Computed values

tetragonal zirconium silicon selenide(100) (#129), 3.6 Å thick film / SCAN / WF 4.74 eV
VTeSe, Ta substituting for V in a sheet, 25% Ta / HSE06 hybrid DFT / M_tot per cell 4 Bohr magnetons / largest atomic spin magnetic moment 1.440 Bohr magnetons
trigonal Ge2SbScTe5 (#156), neutral antisite Sb on the Sc sublattice, pure-element reservoirs, 36-atom supercell / PET-OMAD-S (machine-learned potential) (remark: doubtful: it includes the strain energy of another functional's geometry) / energy of formation 2.57 eV
intermetallic Ag3Sn, (100) slab, thickness ≈ 7 Å / DFT (PBE) / N(E) within ~0.2 eV of EF 0.324 states/eV per atom
rhombohedral Mo6S8Sb (#148), neutral S vacancy (next to 4 Mo), 30-atom simulation cell / DFT (PBEsol) / average outward relaxation of the first-neighbor shell around the defect 0.021 angstrom / maximum host-atom displacement Δr_max 2.747 angstrom
rhombohedral N8Si3Zr3 (#146) / PET-OMat-S (machine-learned potential) / elastic stiffness constant C44 79.96 GPa / highest phonon frequency at q = 0 for the cell used in the calculation 890.2 1/cm / Voigt-Reuss-Hill Poisson ratio ν_VRH 0.288 / aggregate compressional wave velocity VP 7.289 km/s / transverse elastic wave velocity in the polycrystal 3.979 km/s / θD from the mean sound velocity 576.4 K
BrFN2Ti2, neutral Ti vacancy (4-fold site) in a sheet, pure-element reservoirs, 24-atom supercell / DFT (PBEsol) / energy of formation 9.99 eV
galena (lead(II) sulfide), (001) surface plane, 8.8 Å thick film / LAK / computed direct gap Eg,dir 1.390 eV [experiment: bulk PbS (rocksalt, Fm-3m): smallest direct gap 0.41 eV (300 K, direct)]
MnAl (P4/mmm), (110) surface, 7.7 Å film / DFT (PBEsol) / average nearest-neighbour interatomic distance 2.555 angstrom / separation of the film's two opposite outermost atomic planes 5.963 angstrom / minimum distance between any two atoms 2.523 angstrom
orthorhombic manganese selenate (#63) / LDA+U / computed band gap Eg 1.37 eV
monoclinic yttrium scandium nitride (YSc4N5) (#12), (100) surface plane, 14.1 Å thick film / rev-vdW-DF2 / valence band maximum below the vacuum level 4.11 eV
monoclinic intermetallic PtPd2Hg (#12) / DFT (PBE) / frequency of the lowest Γ-point optical mode (negative values denote imaginary frequencies) 77.58 1/cm
TiGeSi (F222), (110) surface, 8.4 Å film / rSCAN / computed band gap Eg 0.00 eV
monoclinic silver copper fluoride (AgCuF4) (#14), nanosheet, 2L / PBE+D2 / electron affinity 6.85 eV
alpha-quartz SiO2 (P3221) / rigid-ion Morse (force field) / atomic volume 12.7 Å^3/atom [experiment: volume 13.03 Å³/atom (diffraction)]
tetragonal Al2AsSb (#115) / DFT-LDA / atomic volume 25.2 Å^3/atom
cubic nickel(II) oxide (#225) / DFT-LDA / computed band gap Eg 0.00 eV [experiment: band gap 4.0 eV (NaCl type, approximate experimental value)]
monoclinic Ge2Ir2PdPtSi2 (#6) / DFT (PBEsol) / computed band gap Eg 0.00 eV
CuSiO3 (Pmma) / PBE+D3(BJ) (remark: not the ground state) / net magnetization 0.20 μB per atom
ZrSeTe (P3m1), sheet, 2 layers / DFT-LDA / cleavage energy Ecl 0.30 J m⁻²
rock-salt indium(III) phosphide (#225) / DFT (PBEsol) / a-axis length 5.458 angstrom / density 5.957 g/cc / average nearest-neighbour interatomic distance 2.729 angstrom / minimum distance between any two atoms 2.729 angstrom [experiment: InP (F-43m): density 4.79 g/cm³ (theoretical density)]
cubic intermetallic Fe3Sn (#225) / MACE-MPA-0 (machine-learned potential) / atomic volume 13.7 Å^3/atom [experiment: Fe3Sn (P63/mmc): volume 13.98 Å³/atom (diffraction)]
monoclinic GeSi3Ti2(100) (#5), 6.3 Å thick film / DFT (PBEsol) / N(E) within ~0.2 eV of EF 0.651 states/eV per atom
monoclinic Al3AsBi2Ga3Sb3 (#8) / PET-MAD-S 1.6 (machine-learned potential) / atomic volume 28.9 Å^3/atom